Simulation summary

DFT-PBEsol predicts that MoW (Cmme, No. 67) has a computed VBM–CBM gap of 0.00 eV.

HSE06+D3(BJ) gives C₁₂H₈N₂Te₄ (P1̄, No. 2) an electronic density of states near the Fermi level (within about 0.4 eV) of 0.071 states/eV per atom.

DFT (r2SCAN) predicts that MoTa2Nb4 (C2/m) has a lattice constant a of 10.35 Å, a b-axis lattice constant of 3.271 Å, a unit-cell edge length c of 7.391 Å, a density ρ of 11.15 g/cm3, an average nearest-neighbour interatomic distance of 2.775 Å and a conventional-cell β of 99.06 °.

hybrid DFT (HSE06) predicts that CrCoY₂O₆ (R3̄, No. 148) has an average volume per atom of 10.4 Å³ per atom.

DFT-PBEsol gives ZnLuCsF₆ (P312, No. 149) an average volume per atom of 19.5 Å³ per atom.

EAM (force field) gives Ag₂Ta₅W (P4̄m2, No. 115) a min. optical phonon freq. at Γ (imag. as negative) of 77.56 cm-1.

DFT (r2SCAN) gives Ni₄Pd₃Co (P4/mmm, No. 123) (remark: doubtful) a unit-cell edge length c of 14.13 Å.

DFT-PBEsol predicts that Pb2FeMoO6 (I4/m) has an enthalpy of formation of -1.54 eV atom⁻¹.

SevenNet-l3i5 (machine-learned potential) gives PdNiRu₂Si₂ (P4/mmm, No. 123) a bulk modulus K of 188 GPa.

mBEEF predicts that YTeSe₂O (P4/nmm, No. 129) has an electronic density of states near the Fermi level (within about 0.2 eV) of 0.138 states/eV per atom.

DFT (r2SCAN) predicts that Y2Ir6B (Fm-3m) (+1% biaxial strain in the (001) plane) has a density ρ of 15.97 g/cm3, an average nearest-neighbour interatomic distance of 2.299 Å, a distance from boron to the closest atom in its first coordination shell of 2.112 Å, a longest B–X distance (X = first-shell neighbor) of 2.138 Å and a perpendicular strain ε⊥ along the (001) normal of -0.866 %.

DFT-PBEsol gives Al₃PdAg₂ (P3m1, No. 156) (remark: doubtful) an electronic density of states near the Fermi level (within about 0.2 eV) of 0.294 states/eV per atom.

HSE06+D3(BJ) gives C₁₀H₁₂P₂O₄ (P1̄, No. 2) an enthalpy of formation of -0.26 eV atom⁻¹.

DFT (LDA) gives Bi₂PbLa (P4/mmm, No. 123) an enthalpy of formation of -0.58 eV atom⁻¹.

Experimentally, Co2Ta (Fd-3m) has a volume of 12.59 Å³/atom (diffraction). optPBE-vdW gives Co₂Ta (Fd3̄m, No. 227) an average volume per atom of 12.7 Å³ per atom.

SevenNet-l3i5 (machine-learned potential) predicts that Bi₂RuLiO₆ (R3, No. 146) (remark: not the ground state) has an enthalpy of formation of -1.24 eV atom⁻¹.